| formula | space group | system | theory | remark | result | experiment |
|---|---|---|---|---|---|---|
| MoVS2Se2 | P-6m2 | - | PBE+D3(BJ) | - | density 5.613 g/cm³; mean distance to the nearest neighbour 2.436 Å; lattice constant a 3.207 Å; lattice constant c 12.26 Å; mean distance from the Mo site to its 6 nearest neighbours 2.412 Å | - |
| trigonal ordered Hg0.5Cd0.5S | P3m1 | - | DFT (PBEsol) | - | bulk modulus 61 GPa | - |
| zinc-blende AlAs | F-43m | -1.2% uniaxial strain along [001] | CHGNet 0.3.0 (machine-learned potential) | - | volume 23.5 Å³ per atom | unstrained AlAs (F-43m): volume = 22.67 Å³/atom (diffraction) |
| VSSe | - | nanosheet | DFT (r2SCAN) | - | ionization potential 6.07 eV | - |
| polar orthorhombic ZrO2 | - | - | DFT (LDA) | doubtful: it includes the strain energy of another functional's geometry | energy relative to the fluorite structure -17.22 meV/atom | - |
| monoclinic ordered Bi2Te1.5S0.5Se | Pm | -2% strain applied along the [001] axis | HSE06@PBE | - | calculated band gap 0.82 eV | - |
| orthorhombic KLaHf2O6 | Pmm2 | - | hybrid DFT (HSE06) | - | calculated band gap 5.16 eV | - |
| monoclinic ordered Cd2MnSe1.5Te1.5 | Pm | ε_biax = -3.6% in the (001) plane, all other strains zero | RPBE | - | net moment 0.83 μB per atom | - |
| Nowotny–Juza LiZnP | - | ε_biax = +2% in the (001) plane | DFT (PBE) | - | volume 16.2 Å³ per atom | unstrained LiZnP (F-43m): volume = 16.08 Å³/atom (diffraction) |
| MgSnO3 | Pca21 | - | DFT (PBEsol) | - | mean electron mass 0.25 electron masses | - |
| tetragonal ordered Zr0.5Hf0.5O2 | P-4m2 | - | DFT (PBEsol) | - | calculated smallest direct gap 4.322 eV | - |
| ScGaAl2O6 | Cm | - | DFT (PBEsol) | - | calculated smallest direct gap 4.016 eV | - |
| PbSeO3 | - | nanosheet | DFT (PBEsol) | - | calculated band gap 3.73 eV | - |
| Ga3AlN4 | P-43m | +0.8% biaxial strain in the (001) plane | DFT (PBEsol) | - | lowest optical phonon at the zone centre (negative if imaginary) 188.7 cm⁻¹ | - |
| trigonal LiCrAsBr | P3m1 | - | DFT (PBE) | - | volume 19.5 Å³ per atom | - |
| MnPdNi2 | Pmmm | - | DFT (PBEsol) | - | volume 11.9 Å³ per atom | - |
| TlI-type SnS | - | - | rev-vdW-DF2 | - | mean electron mass 0.20 electron masses | SnS (orthorhombic, Pnma): electron mass = 0.45 m_e (density-of-states) |
| rhombohedral AuCrS2 | R-3m | - | DFT (PBEsol) | - | largest spin moment on one atom 2.555 μB | - |
| orthorhombic ordered Sn0.25Si0.75O2 | Pmmm | - | PBEsol+D3 | - | calculated band gap 2.88 eV | - |
| ordered ReSe1.5S0.5 | - | nanosheet, biaxial in-plane strain ε = +0.75% | DFT (PBEsol) | - | mean distance to the nearest neighbour 2.425 Å; height between the outermost atoms 3.586 Å; shortest distance from Se to its first shell of neighbours 2.428 Å; longest distance from Se to its first shell of neighbours 2.627 Å | - |
| fluorite-type SnO2 | - | - | PET-OMat-S (machine-learned potential) | - | volume 11.4 Å³ per atom | SnO2 (P42/mnm): volume = 11.91 Å³/atom (diffraction) |
| Al2NCl | - | nanosheet, biaxial in-plane strain ε = +3% | PET-OMAD-S (machine-learned potential) | - | energy relative to the unstrained cell 11.25 meV/atom; mean in-plane stress, positive in tension 1.544 N/m | - |
| monoclinic Hf3Si3N8 | C2 | - | revPBE | doubtful: it includes the strain energy of another functional's geometry | energy of formation -0.94 eV per atom | - |
| tetragonal VFeF6 | P4_2/mcm | - | PBE+U | - | largest spin moment on one atom 4.420 μB | - |